Simulation summary

2H-WSSe, sheet, 1 layer | PBE+D3(BJ) | formation energy: -0.63 eV/atom
Al5In3P4As2Sb2 (Cm) | GGA-PBE (remark: doubtful: it includes the strain energy of another functional's geometry) | formation energy: -0.32 eV/atom
Mg4SnPbO8 (F-43m) | GGA-PBE | formation energy: -2.10 eV/atom
AgGaSbCl (R3m) | GGA-PBE | formation energy: -0.32 eV/atom
BaPbSr2Hf4O12 (P4/mmm) | SevenNet-l3i5+D3(BJ) (machine-learned potential) | formation energy: -3.25 eV/atom
Sn3PbSe3S (P4/mmm) | PET-OMat-S (machine-learned potential) | formation energy: -0.45 eV/atom
beta-LuAlB4 | GGA-PBEsol | formation energy: -0.52 eV/atom
MgCo6Si2Ge4 (P-6m2) | PET-OMat-S (machine-learned potential) | formation energy: -0.30 eV/atom
Hf3MoN4 (Pmn2_1) | rVV10 (remark: doubtful: it includes the strain energy of another functional's geometry) | formation energy: -1.21 eV/atom
Bi4Sb2Te9 (C2/m) | PBE+D3(BJ) | formation energy: -0.19 eV/atom
ordered HfSe0.75S1.25 (Cm) | PBE+D3(BJ) | formation energy: -1.56 eV/atom
WCrO6 (P4cc) | DFT-LDA | formation energy: -2.16 eV/atom
γ-Si3N4 | WC (remark: doubtful: it includes the strain energy of another functional's geometry) | formation energy: -1.17 eV/atom [lab value: formation enthalpy = -776 kJ/mol (powder, oxide melt drop solution calorimetry)]
ordered In0.5Ga0.5N (R3m) | GGA-PBEsol (remark: doubtful: it includes the strain energy of another functional's geometry) | formation energy: -0.20 eV/atom
MnP-type PdSn | MACE-MPA-0 (machine-learned potential) | formation energy: -0.53 eV/atom
GeSi5 (P21/m) | GGA-PBEsol | formation energy: 0.01 eV/atom
ordered W0.5Mo0.5Si2 (C2/m) | MACE-MPA-0 (machine-learned potential) | formation energy: -0.44 eV/atom
RuCuAl4 (I422) | DFT-LDA (remark: doubtful: it includes the strain energy of another functional's geometry) | formation energy: -0.32 eV/atom
Ag4AlGa3O4Se4 (R3m) | PBE+D3(BJ) | formation energy: -0.62 eV/atom
ZnWO4 (P2/c) | r2SCAN meta-GGA | formation energy: -2.15 eV/atom [lab value: formation enthalpy = -294.6 kcal/mol (sanmartinite, 298 K)]
RbH2CdOI3 (Cc) | GGA-PBEsol | formation energy: -1.11 eV/atom
ScInAl2O6 (P-3m1) | GGA-PBEsol | formation energy: -2.88 eV/atom
InGaSe2 (Cm), sheet, 1 layer | PBE+D3(BJ) | formation energy: -0.45 eV/atom
GeBi2Te4 (R-3m), sheet, 1 layer | r²SCAN+rVV10 | formation energy: -0.15 eV/atom